DFT results

| Formula | Symmetry | Case | Theory | Remark | Result | experiment |
|---|---|---|---|---|---|---|
| ScInGaAlS6 | R3 | - | PBE0 | - | computed energy band gap 3.24 eV | - |
| W3Mo2 | Fmmm, orthorhombic | - | TPSS | - | density of states within about 0.2 eV of the Fermi energy 0.527 states/eV per atom | - |
| WMoS2Se2 | P3m1, trigonal | - | SevenNet-l3i5+D3(BJ) (machine-learned potential) | - | V/N 18.5 A^3/atom | - |
| W4S3Se5 | P3m1 | - | LDA | - | orientationally averaged effective hole mass (harmonic average) 0.682 mₑ | - |
| TaSnS4 | - | 2D slab, same cell size and shape as TaSnSe4 | LDA | - | work function Φ 5.99 eV | - |
| Al8PAs6Sb | Pmm2, orthorhombic | - | PET-OMAD-S (machine-learned potential) | - | bulk elastic modulus 67 GPa | - |
| NbW5 | Cmmm, orthorhombic | - | rVV10 | doubtful: it includes the strain energy of another functional's geometry | formation energy per atom 0.01 eV per atom | - |
| MgZnO2 | Pm | -2.25% biaxial strain in the (001) plane, other dimensions held | PBE | - | average distance from each atom to its closest neighbor 1.960 Å; distance from magnesium to the closest atom in its first coordination shell 1.948 Å; maximum first-shell bond length around magnesium 1.973 Å | - |
| NbTiO4 | Cmmm, orthorhombic | - | MACE-MPA-0 (machine-learned potential) | - | V/N 11.5 A^3/atom | - |
| Li2TaNbO6 | R3 | +0.75% biaxial strain in the (10-10) plane | HSE06@PBE | - | computed energy band gap 6.00 eV | - |
| ZrSnS2Se2 | P3m1 | +1% uniaxial strain along [1-100] | HSE06@PBE | - | computed minimum direct band gap 2.030 eV | - |
| TaNb4VN6 | P-6 | -1% uniaxial strain along [1-100] | PBEsol | - | V/N 10.8 A^3/atom | - |
| Pb2InVO6 | Pmm2 | - | r²SCAN | doubtful: it includes the strain energy of another functional's geometry | formation energy per atom -1.89 eV per atom | - |
| Mg2GaVP4 | I-4, tetragonal | (100) biaxial strain, ε = +2% | r2SCAN+D3(BJ)-ATM | - | ΔE vs. the undeformed cell 3.968 meV/atom; ⟨σ_∥⟩ (tension positive) 1.462 GPa | - |
| Sn3GeSi2N8 | Pm | - | HSE06@PBE | - | computed energy band gap 2.44 eV | - |
| HfZrGe2O8 | I-4m2, tetragonal | - | r²SCAN | - | m_e* 0.54 mₑ | - |
| NbCl5 | P21/c | - | PBE+D3(BJ) | - | minimum pair distance r_min around Nb sites 2.254 Å | - |
| Li2TaNbS6 | R3 | +2% biaxial strain in the (0001) plane | PBE | - | V/N 20.0 A^3/atom | - |
| CdInAlO4 | R3m, rhombohedral | uniaxial [0001] strain of -1% | PBEsol | - | V/N 12.2 A^3/atom | - |
| ZnS | P63mc, hexagonal | uniaxial [0001] strain of -0.75% | PBEsol | - | V/N 19.2 A^3/atom | unstrained ZnS (16-layer polytype, P63mc): volume = 19.78 Å³/atom (diffraction) |
| Si2GeSn | P3m1, trigonal | -2.25% [1-100] uniaxial strain, lateral dimensions fixed | GFN1-xTB (tight binding) | - | lowest optical-branch frequency at the BZ center (negative for an imaginary mode) 44.47 cm-1 | - |
| wurtzite HgSe | - | same cell size and shape as CdSe | PBE | - | bulk elastic modulus 50 GPa | unstrained HgSe (F-43m): bulk modulus = 53.8 GPa |
| GaAl4BN6 | Cm, monoclinic | - | PBE+D3 | doubtful: it includes the strain energy of another functional's geometry | formation energy per atom -1.14 eV per atom | - |
| TaMo5N6 | Cm, monoclinic | - | PET-OMat-S (machine-learned potential) | without LO-TO splitting | maximum zone-center phonon frequency (no LO-TO splitting) 598 cm-1 | - |
| EuScAl8 | C2/m, monoclinic | uniaxial [010] strain of -2.25% | PBEsol | - | magnetic moment 0.69 μ_B/atom | - |
| Co2CuAl | P-6m2, hexagonal | same cell size and shape as Co2AgAl | PBE | - | Drude ħω_p (c-axis component) 4.600 eV; product of resistivity and electron mean free path, averaged over directions 10.47 10⁻¹⁶ Ω m²; resistivity–mean free path product in the basal plane 9.722 10⁻¹⁶ Ω m²; ρλ along the c-axis 12.39 10⁻¹⁶ Ω m² | - |
| PbZnS2 | P-6m2, hexagonal | under an applied pressure of 1 GPa | rev-vdW-DF2 | - | V/N 26.8 A^3/atom | - |
| BaSrCa2Ti4O12 | I4/mmm, tetragonal | - | PW91 | - | computed energy band gap 1.80 eV | - |
| MgZnTe2 | R-3m, rhombohedral | - | r²SCAN | - | D_calc 5.729 g/cm^3; average distance from each atom to its closest neighbor 2.905 Å; lattice constant a 4.126 Å; mean Mg-site bond distance (CN = 6) 2.963 Å | - |
| L12 Ni3Mn | - | - | SevenNet-0 (machine-learned potential) | - | longitudinal wave speed c_L in a polycrystal 5.527 km s⁻¹; polycrystalline shear wave velocity 2.638 km s⁻¹; θ_D^el 394.1 K | - |
| Sn2Ga2Te5 | P-3m1, trigonal | - | SCAN | doubtful | density of states within about 0.2 eV of the Fermi energy 0.421 states/eV per atom | - |
| cubic BaZrO3 | Pm-3m, cubic | uniaxial [001] strain of +1.2% | PBE0@PBE | - | computed energy band gap 5.70 eV | unstrained BaZrO3 (Pm-3m): band gap = 4.97 eV (powder, 295 K, diffuse reflectance) |